Within v2-sregTM, the (100) facet of CaPtPdGa₂ in P4/nmm, #129 (6.1 Å thick film) is found to have a work function of 3.8 eV. Within TASK, NaFeH₃ in P6₃/mmc, #194 is found to have a calculated band gap of 0.0 eV. Within HSE06 hybrid DFT, InGa₄BAs₆ in Pm, #6 (remark: doubtful: it includes the strain energy of another functional's geometry) is found to have an energy of mixing from In5BAs6 and Ga5BAs6 in the Pm structure of 12.93 meV/atom. Within DD-RSH-CAM, Ba₂UZnO₆ in Fm3̄m, #225 is found to have a calculated widest gap near the Fermi level of 5.301 eV and a calculated gap between filled and empty levels of 5.301 eV. The (001) surface of Ca4LaSe5 in I4/mmm (14.8 Å film) was studied in DFT (PBEsol), where its density of states within about 0.2 eV of the Fermi level equals 0.163 states/eV per atom. Ta₅W₄Al in P4/mmm, #123 was studied in DFT (PBEsol), where its formation energy equals -0.1 eV/atom. Within r2SCAN+rVV10, a neutral S vacancy (site 1 of 2) in Cd2SSe in I212121 (32-atom cell, from the pure elements) (remark: doubtful: it includes the strain energy of another functional's geometry) is found to have a formation energy of 3.3 eV. A thin (110)-oriented layer of Ti₃Sn (thickness ≈ 10 Å, Pb substituted for the outermost Sn) was studied in DFT-LDA, where its magnetic moment equals 0.1 μB/atom. Within DFT (PBEsol), the (110) facet of ScNbCo₂ in P4/mmm, #123 (6.4 Å thick film) is found to have a mean distance to the nearest neighbour of 2.520 Å, a distance between the film's outermost nuclei of 4.672 Å and a shortest distance between two atoms of 2.390 Å. Within r2SCAN+D3(BJ), AsSeCl in P2₁/m, #11 is found to have a formation energy of -0.4 eV/atom. Within DFT (PBEsol), Tl₂CSe₃ in C2/c, #15 is found to have a volume of 26 Å³/atom. Within r2SCAN meta-GGA, the (100) facet of HfNbPd in P4/nmm, #129 (8.5 Å thick film) is found to have a density of states within about 0.2 eV of the Fermi level of 0.772 states/eV per atom. Within DFT-LDA, Zn₄Cd₃InGa₄ in I4mm, #107 (remark: doubtful: it includes the strain energy of another functional's geometry) is found to have an energy of mixing from ZnInGa and ZnCdGa in the P4/nmm structure of 0.485 meV/atom. monazite-type lanthanum arsenate in P2₁/c, #14 was studied in HSE06 hybrid DFT, where its formation energy equals -2.5 eV/atom. As measured, it has a formation enthalpy of -1556.9 kJ/mol (298 K). Within optB88-vdW, Fe₃Ir in Pmmn, #59 is found to have a density of states within about 0.2 eV of the Fermi level of 1.239 states/eV per atom and a largest spin moment on one atom of 0.002 μB. Within r2SCAN meta-GGA, Sr₄Ta₂PN₅ in P1, #1 (middle pair) is found to have a calculated widest gap near the Fermi level of 1.976 eV and a calculated gap between filled and empty levels of 1.976 eV. A Bi dopant on a Te site (BiTe) (site 1 of 4) in TiMoTe₄ in P3̄m1, #164 (1 out of 24) was studied in vdW-DF2, where its density of states within about 0.4 eV of the Fermi level equals 0.451 states/eV per atom. Within HSE06 hybrid DFT, RuB in P63/mmc (remark: doubtful: it includes the strain energy of another functional's geometry) is found to have a formation energy of -0.4 eV/atom. Within WC, the (101) surface of rutile VO2 in P42/mnm (9.5 Å film) is found to have a work function of 4.8 eV. In experiments on VO2 (P21/c), the work function is 4.81 eV. Within HSEsol+SOC, mercury sulfide (HgS) in P4₂/mnm, #136 is found to have a calculated smallest direct gap of 0.403 eV. In experiments on HgS (P3221), the band gap is 2.0 eV. Mn2CoPtNi2Al2 in P-4m2 was studied in DFT (PBEsol), where its density of states within about 0.4 eV of the Fermi level equals 0.527 states/eV per atom, its spin polarisation near the Fermi level equals 3.56 % and its largest spin moment on one atom equals 3.202 μB. The (010) facet of Ca₅MgS₆ in C2/m, #12 (11.8 Å thick film) was studied in DFT-LDA, where its electron affinity equals 2.4 eV. Within DFT (PBEsol), the (010) surface of LaAsS in Pnma (3.9 Å film) (remark: doubtful) is found to have a work function of 4.8 eV. A neutral Ga-on-Cr antisite in CrGaAl2 in I4/mmm (32-atom cell, from the pure elements) was studied in SevenNet-0 (machine-learned potential), where its formation energy equals 0.9 eV.